Calculated properties

crystal, space group, system, theory, result, measured
rhombohedral Pb2SeTe, R-3m, -, vdW-DF-cx, calculated largest E_g near the Fermi energy 0.629 eV; calculated occupied-unoccupied gap 0.629 eV, "PbSe0.5Te0.5 (alloy, Fm-3m): band gap = 0.3 eV (300 K, optical gap)"
trigonal TiMoN, P31m, "neutral nitrogen vacancy (site 2 of 2), 27-site supercell, all Δμ = 0 relative to the elemental phases", PET-MAD-S 1.6 (machine-learned potential), ΔE_f 3.77 eV, -